In7N8Sc (space group C2/m, no. 12), -1% uniaxial deformation along [001] by PET-OMat-S (machine-learned potential) → V/N 13 Å3/atom
Cd2SSe (space group I212121, no. 24), biaxial ε_∥ = +1%, (001) plane by DFT (PBEsol) → V/N 27 Å3/atom
Ge3Si (space group P-6m2), +1.5% uniaxial strain along [0001] by GFN1-xTB (tight binding) → V/N 24 Å3/atom
AlGaO3 (space group Cm, no. 8), biaxial ε_∥ = -4.5%, (001) plane by DFT (PBEsol) → theoretical band-gap energy 3.5 eV; vs lab value: AlGaO3 (alloy, R-3c): band gap 6.45 eV (film, XPS energy-loss onset)
RuAl2 (space group I4/mmm) by r2SCAN meta-GGA → V/N 14 Å3/atom
CuSn4 (space group Ccce, no. 68) by MACE-MPA-0 (machine-learned potential) → E_form 0.0 eV per atom
CaO6SrZr2 (space group P4/mmm, no. 123) by DFT (PBEsol) (remark: doubtful: it includes the strain energy of another functional's geometry) → E_form -3.4 eV per atom
Cu8O3S (space group P-42m, no. 111), +1% uniaxial deformation along [110] by DFT (PBEsol) → a-axis lattice constant 4.331 Å, c-axis lattice parameter 8.965 Å, ρ 5.811 g/cm3, average nearest-neighbour interatomic distance 1.856 Å, shortest Cu–neighbor distance in the first coordination shell 1.828 Å, longest Cu–neighbour distance in the first coordination sphere 1.843 Å
cotunnite-type lead fluoride by DFT (PBEsol) → a-axis lattice constant 6.408 Å, cell parameter along the b axis 3.864 Å, c-axis lattice parameter 7.664 Å, ρ 8.583 g/cm3, average nearest-neighbour interatomic distance 2.425 Å, shortest Pb–neighbor distance in the first coordination shell 2.412 Å; vs lab value: a = 6.427, b = 3.891, c = 7.636 Å (diffraction, on the paper's own axes), density 8.44 g/cm³ (orthorhombic, 298 K)
CoMnNiPt (space group Pmmm, no. 47), biaxial ε_∥ = +4.5%, (001) plane by DFT (PBE) → longest Ni–neighbour distance in the first coordination sphere 2.725 Å, out-of-plane strain normal to (001) -4.348 %
rock-salt magnesium telluride by PBE+D3(BJ) → V/N 25 Å3/atom; vs lab value: MgTe (P63mc): volume 33.00 Å³/atom (diffraction)
Cd3MgO6Zn2 (space group P3m1, no. 156), P3m1 ordered phase, 12% dissimilar pairs by MACE-MPA-0 (machine-learned potential) → Voigt–Reuss–Hill shear modulus 26.39 GPa, Hill-averaged Young's modulus 72.82 GPa, elastic tensor component C11 134.2 GPa, elastic tensor component C12 76.59 GPa, elastic tensor component C13 79.40 GPa, elastic tensor component C33 174.8 GPa
Al2HfTa (space group P3m1, no. 156) by PET-MAD-S 1.6 (machine-learned potential) → E_form -0.1 eV per atom
N3TaV2 (space group Cm, no. 8) by r2SCAN meta-GGA → electronic density of states near the Fermi level (within about 0.2 eV) 0.093 states/eV per atom
Ag2Se4SiZn (space group I-4, no. 82), +2% uniaxial deformation along [100] by MACE-MPA-0 (machine-learned potential) → strain energy E_s 1.014 meV/atom, uniaxial stress (+ tensile, − compressive) 0.666 GPa
Ni3Fe (space group Fm-3m) by DFT (PBE) (remark: doubtful: it includes the strain energy of another functional's geometry) → energy per atom referenced to the R-3m structure 35.39 meV/atom
Ba2O6ScTa (space group Pmm2, no. 25), biaxial ε_∥ = -2%, (010) plane by DFT (PBEsol) (remark: doubtful) → ε_s 61
O9SnSr3Ti2 (space group Cmmm, no. 65), biaxial ε_∥ = +0.8%, (001) plane by MACE-MPA-0 (machine-learned potential) → strain energy E_s 1.659 meV/atom, avg. in-plane stress (+ = tension) 2.558 GPa
AsCoP (space group P21, no. 4) by r2SCAN+rVV10 → theoretical lowest direct bandgap 0.426 eV
θ-tantalum nitride, biaxial ε_∥ = +3%, (0001) plane by DFT-LDA → V/N 11 Å3/atom; vs lab value: unstrained TaN (P-6m2): volume 10.78 Å³/atom (diffraction)
NiSiTa (space group F-43m, no. 216) by MACE-MPA-0 (machine-learned potential) → V/N 15 Å3/atom
CoCu (space group P-3m1, no. 164) by DFT-LDA → magnetic moment per atom 0.8 μ_B/atom
In2GaAlO6 (space group P-6m2), at 3 GPa by SevenNet-l3i5 (machine-learned potential) → V/N 11 Å3/atom
FeMnSSe (space group R3m, no. 160), biaxial ε_∥ = -1.2%, (10-10) plane by MACE-MPA-0 (machine-learned potential) → V/N 17 Å3/atom